Task: estimate the r²SCAN+U result for K₂Fe₃U₂O₁₀ (P1, #1).
Answer: V/N 15 Å³/atom

Task: estimate the r²SCAN+rVV10 result for Bi₂HgTe₄ (P6₃mc, #186).
Answer: V/N 35 Å³/atom

Q: What does r²SCAN+rVV10 give for K₂NaAs (P6₃/mmc, #194)?
A: The V/N is 32 Å³/atom.

Q: What does DFT (r2SCAN) give for shandite-type Rh₃Pb₂Se₂?
A: The V/N is 20 Å³/atom.

Task: estimate the DFT (r2SCAN) result for YbAl₂Si₂ (P-3m1, #164).
Answer: V/N 20 Å³/atom

Q: What does DFT (PBE) give for Na₂Cr₂O₇ (sodium dichromate) (P-31m, #162)?
A: The V/N is 18 Å³/atom.
Measurements on Na2Cr2O7 (P-1) find a volume of 14.97 Å³/atom (diffraction).

Q: What does DFT (r2SCAN) give for MgZrN2 (I-42d)?
A: The V/N is 14 Å³/atom.

Q: What does DFT (r2SCAN) give for Ti₂Ni₅Pt (C2/m, #12)?
A: The V/N is 12 Å³/atom.

Task: estimate the r²SCAN+U result for LiNiFe₄O₈ (C2/m, #12).
Answer: V/N 10 Å³/atom

Q: What does DFT (r2SCAN) give for NiCu₃N (Pm-3m, #221)?
A: The V/N is 11 Å³/atom.

Task: estimate the hybrid DFT (HSE06) result for MnTcO₃ (Pnma, #62).
Answer: V/N 11 Å³/atom

Task: estimate the DFT (r2SCAN) result for Tl₂Cu₅O₈ (Immm, #71).
Answer: V/N 14 Å³/atom

Q: What does DFT (r2SCAN) give for MgZnTiO₄ (P4₃22, #95)?
A: The V/N is 11 Å³/atom.

Q: What does r²SCAN+U give for Mn3Cr2F12 (R-3)?
A: The V/N is 13 Å³/atom.

Q: What does DFT (r2SCAN) give for ScAlC (Cmcm, #63)?
A: The V/N is 15 Å³/atom.

Q: What does DFT (r2SCAN) give for WRu₂Zn (Fm-3m, #225)?
A: The V/N is 14 Å³/atom.

Task: estimate the DFT (r2SCAN) result for Hf₂N₂Se (P-3m1, #164).
Answer: V/N 15 Å³/atom

Q: What does DFT (PBE) give for CsMgAs (P4/nmm)?
A: The V/N is 32 Å³/atom.

Q: What does DFT (r2SCAN) give for Li2Mn5Al5 (P4/mmm)?
A: The V/N is 14 Å³/atom.

Task: estimate the DFT (r2SCAN) result for VNiB (P-62m).
Answer: V/N 9 Å³/atom

Q: What does r²SCAN+rVV10 give for Mg₃Be₂Te₅ (P2₁, #4)?
A: The V/N is 29 Å³/atom.

Q: What does r²SCAN+rVV10 give for Cs₅CuO₂S (P4/mmm, #123)?
A: The V/N is 34 Å³/atom.

Task: estimate the DFT (PBE) result for La3Mg3Ag2Zn (P-62m).
Answer: V/N 26 Å³/atom

Task: estimate the r²SCAN+U+rVV10 result for trirutile iron tellurate.
Answer: V/N 11 Å³/atom
Experiment gives it a volume of 10.71 Å³/atom (diffraction).